Calculated properties

compound  symmetry  case  observed  theory  remark  result
RhGeO4  Cmmm, no. 65  -  -  r2SCAN meta-GGA  -  average volume per atom 10 Å3/atom
Sc3VO4Br4  Fmm2, no. 42  at 6 GPa  -  rVV10  -  average volume per atom 18 Å3/atom
Y3SbTe2  P-3m1, no. 164  -  -  SCAN  -  electronic DOS in a window of about ±0.2 eV centered on the Fermi energy 0.479 states/eV per atom
RbK2Br3  P-3m1, no. 164  -  -  G0W0+BSE  -  binding energy E_b of the lowest-energy direct exciton 0.927 eV; optical gap (lowest bright exciton) 6.493 eV; n at 589 nm including e–h interaction 1.631
AlB2-type ScB2  P6/mmm  -  formation enthalpy -1.061 eV/atom (AlB2 type, solution calorimetry)  PET-MAD-S 1.6 (machine-learned potential)  -  E_f -0.9 eV atom⁻¹
LiTiPdTl  F-43m, no. 216  -  -  BEEF-vdW  -  m_e* 1.44 mₑ
TiNiGe  P-62m, no. 189  on the lattice of TiPdGe  -  LDA (VWN)  -  electronic DOS in a window of about ±0.2 eV centered on the Fermi energy 0.719 states/eV per atom
K2HgPbO4  P2/m, no. 10  -  -  HISS+SOC  -  lowest ω_opt(Γ) (< 0 if imaginary) 45.00 cm^-1
BTaO4  F-43m, no. 216  -  BTaO4 (behierite, I41/amd): density 7.86 g/cm³  HSE06 hybrid DFT  -  D_calc 3.898 g/cc; average nearest-neighbor distance 1.518 angstrom; a-axis length 7.582 angstrom; average Ta-site bond length (4 nearest neighbors) 1.827 angstrom
Ga2AlN2As  P3m1, no. 156  at 6 GPa  -  DFT (PBEsol)  -  lowest ω_opt(Γ) (< 0 if imaginary) 31.71 cm^-1
Ga3Al4As7  R3m, no. 160  -  -  HISS+SOC  -  calculated band-gap energy 2.1 eV
Mn3Al  Fm-3m, no. 225  -  Mn3Al (Fm-3m): a = 5.79 Å (film, 50 nm, X-ray diffraction)  r2SCAN meta-GGA  not the ground state; doubtful  D_calc 6.053 g/cc; average nearest-neighbor distance 2.576 angstrom; a-axis length 5.948 angstrom; average Mn-site bond length (8 nearest neighbors) 2.576 angstrom
Zr2AuAg  Cmmm, no. 65  -  -  r2SCAN meta-GGA  without LO-TO splitting  highest optical phonon frequency at Γ 207 cm^-1
Mg4SnS3Se2  Imm2, no. 44  -  -  PET-OMAD-S (machine-learned potential)  -  lowest ω_opt(Γ) (< 0 if imaginary) 71.82 cm^-1
Ni3CuPt2  C2/m  -  -  DFT-LDA  -  net spin moment 0.3 μB per atom
chalcopyrite silver aluminium sulfide  -  -  refractive index 2.3 (chalcopyrite)  r2SCAN meta-GGA  -  lowest ω_opt(Γ) (< 0 if imaginary) 37.02 cm^-1; ⟨ε_∞⟩ 5.263; long-wavelength refractive index n_∞ averaged over polarisation directions 2.294; extraordinary minus ordinary refractive index -0.076
silver thiogallate (AgGaS2)  Cc, no. 9  -  AgGaS2 (chalcopyrite, I-42d): band gap 2.75 eV  TPSSh  -  calculated band-gap energy 1.9 eV
Cu2SnSb  R-3m, no. 166  -  -  BEEF-vdW  without LO-TO splitting  highest optical phonon frequency at Γ 146 cm^-1
Nb3TiCN3  P4mm, no. 99  -  -  PET-OMAD-S (machine-learned potential)  -  bulk modulus K 278 GPa
ordered VW0.5Mo0.5  Fm-3m, no. 225  at 1.5 GPa  -  HSEsol  without LO-TO splitting  highest optical phonon frequency at Γ 311 cm^-1
Hf2V3Pt  R-3m, no. 166  -  -  HSE06 hybrid DFT  -  electronic DOS in a window of about ±0.2 eV centered on the Fermi energy 0.621 states/eV per atom; Hill-averaged shear modulus G_H 81.98 GPa; VRH Young's modulus 215.6 GPa; elastic stiffness constant C11 283.4 GPa; elastic stiffness constant C12 138.3 GPa; elastic stiffness constant C13 142.7 GPa
IGZO (InGaZnO4)  R3m, no. 160  -  InGaZnO4 (R-3m): band gap 3.27 eV (powder, optical gap)  DFT (PBEsol)  -  calculated band-gap energy 1.2 eV
AgCuHgGeS4  I-4, no. 82  -  -  HSE06 hybrid DFT  -  calculated band-gap energy 1.1 eV
Sc2GeTe  P6_3/mmc, no. 194  -  -  r2SCAN meta-GGA  -  calculated band-gap energy 0.0 eV
Cs4H4S2TeSe  Cm, no. 8  -  -  r2SCAN+D3(BJ)  doubtful  hole effective mass m_h* harmonically averaged over directions 1.135 mₑ
Ti6N  P-31m, no. 162  -  -  DFT-LDA  -  average volume per atom 15 Å3/atom
Ti2HgI2Br2  C2/m  -  -  r2SCAN meta-GGA  -  average volume per atom 31 Å3/atom
ordered InAs0.5Sb0.5  P4/nmm, no. 129  -  -  DFT (PBEsol)  without LO-TO splitting  highest optical phonon frequency at Γ 158 cm^-1
NiRhF6  R-3  -1.2% biaxial strain in the (0001) plane  -  r2SCAN meta-GGA  without LO-TO splitting  highest optical phonon frequency at Γ 569 cm^-1
Ir3Ni  R-3m, no. 166  -  -  HSE06 hybrid DFT  doubtful: it includes the strain energy of another functional's geometry  E_f 0.0 eV atom⁻¹
Cu3AsTe4  I-42m, no. 121  -  -  DFT (PBEsol)  without LO-TO splitting  highest optical phonon frequency at Γ 196 cm^-1
chromium hexafluoride (CrF6)  R-3, no. 148  at 2 GPa  -  HSE06 hybrid DFT  -  calculated band-gap energy 3.3 eV